Simulation summary

DFT-PBEsol run on SnY₃Mg₂ [P3̄m1] finished: density of states within about 0.2 eV of the Fermi level = 0.741 states/eV per atom
r2SCAN+SOC run on HgCdSTe [R3m], -1% biaxial strain in the (0001) plane finished: theoretical band gap = 0.0 eV
DFT (r2SCAN) run on ordered Zr₀.₂₅Ti₀.₇₅O₂ [Pm], uniaxially strained by -2.4% along [010] finished: volume = 12 Å³/atom
DFT (r2SCAN) run on Pb₃SnAl₂Fe₆ [Imm2], under 9 GPa pressure finished: lattice constant a = 5.087 Å, lattice constant b = 8.996 Å, lattice constant c = 8.806 Å, density = 9.308 g/cm³, mean distance to the nearest neighbour = 2.572 Å, mean distance from the Al site to its 6 nearest neighbours = 2.543 Å
DFT (r2SCAN) run on Fr2PdF5 [P4/mmm], +1% biaxial strain in the (001) plane finished: lattice constant a = 6.611 Å, lattice constant c = 4.312 Å, density = 5.705 g/cm³, mean distance to the nearest neighbour = 2.300 Å, shortest distance from Pd to its first shell of neighbours = 1.969 Å, longest distance from Pd to its first shell of neighbours = 2.156 Å
HSE06+D3 run on CClN [I4mm], at 1.5 GPa finished: volume = 21 Å³/atom; vs observed: CClN (Pmmn) at ambient pressure: volume 21.63 Å³/atom (diffraction)
DFT-PBEsol run on Ga₄BN₂P₃ [R3m] finished: energy of formation = 0.1 eV/atom
WC run on silver antimony telluride [Amm2] finished: volume = 27 Å³/atom; vs observed: AgSbTe2 (P4/mmm): volume 27.91 Å³/atom (293 K, diffraction)